{"formula": "AlIn3AsSb3", "sg": "Cm", "xc": "MACE-MPA-0 (machine-learned potential)", "volume [Å³ per atom]": 33}
{"formula": "TaTi3Mo2", "sg": "P4/mmm", "xc": "r²SCAN+SOC", "volume [Å³ per atom]": 17}
{"formula": "InAu2Ag3", "sg": "No. 1", "xc": "DFT (r2SCAN)", "volume [Å³ per atom]": 18}
{"formula": "ZrPtGe", "sg": "Pnma", "measured": "volume = 16.91 Å³/atom (295 K, diffraction)", "xc": "r²SCAN+D3(BJ)-ATM", "volume [Å³ per atom]": 17}
{"formula": "SrW2O6", "sg": "C2/m", "xc": "PET-MAD-S 1.6 (machine-learned potential)", "volume [Å³ per atom]": 14}
{"formula": "MoGaO4F", "sg": "No. 129", "xc": "SevenNet-l3i5+D3(BJ) (machine-learned potential)", "volume [Å³ per atom]": 13}
{"formula": "CoSbP", "sg": "No. 14", "xc": "PET-OMat-S+D3(BJ) (machine-learned potential)", "volume [Å³ per atom]": 16}
{"formula": "SnTiSrBaO6", "sg": "No. 216", "xc": "DFT (r2SCAN)", "volume [Å³ per atom]": 13}
{"formula": "AlIn4P3Sb2", "sg": "No. 119", "xc": "PET-OMat-S (machine-learned potential)", "volume [Å³ per atom]": 29}
{"formula": "AlInSc2N4", "sg": "No. 99", "xc": "DFT (PBEsol)", "volume [Å³ per atom]": 11}
{"formula": "Be2MgP2", "sg": "No. 164", "xc": "hybrid DFT (HSE06)", "volume [Å³ per atom]": 14}
{"formula": "Cu4Zn", "sg": "No. 12", "xc": "DFT (PBEsol)", "volume [Å³ per atom]": 12}
{"formula": "Pt4Ti", "sg": "No. 74", "xc": "DFT (PBEsol)", "volume [Å³ per atom]": 15}
{"formula": "HfBa2OS3", "sg": "No. 71", "xc": "hybrid DFT (HSE06)", "volume [Å³ per atom]": 24}
{"formula": "Hg4CdSe3Te2", "sg": "No. 44", "xc": "DFT (PBEsol)", "volume [Å³ per atom]": 31}
{"formula": "μ-phase Ni7Ta6", "xc": "EAM (force field)", "volume [Å³ per atom]": 14}
{"formula": "LiBaBiI3Cl3", "sg": "P1", "xc": "DFT (r2SCAN)", "volume [Å³ per atom]": 36}
{"formula": "Pd2B", "sg": "No. 58", "measured": "volume = 12.47 Å³/atom (diffraction)", "xc": "DFT (r2SCAN)", "volume [Å³ per atom]": 13}
{"formula": "RhY3O7", "sg": "No. 20", "xc": "DFT (PBEsol)", "volume [Å³ per atom]": 13}
{"formula": "Sc2AsS", "sg": "R-3m", "xc": "CHGNet 0.3.0 (machine-learned potential)", "volume [Å³ per atom]": 20}
{"formula": "NiCo3Zr4Si4", "sg": "No. 6", "xc": "PET-OMat-S (machine-learned potential)", "volume [Å³ per atom]": 15}
{"formula": "Ga2Sr2Ge", "sg": "No. 12", "xc": "DFT (r2SCAN)", "volume [Å³ per atom]": 27}
{"formula": "alpha-uranium disilicide", "measured": "volume = 18.14 Å³/atom (diffraction)", "xc": "BEEF-vdW", "volume [Å³ per atom]": 18}
{"formula": "Ni2Cu4Pt", "sg": "No. 2", "xc": "DFT (PBEsol)", "volume [Å³ per atom]": 12}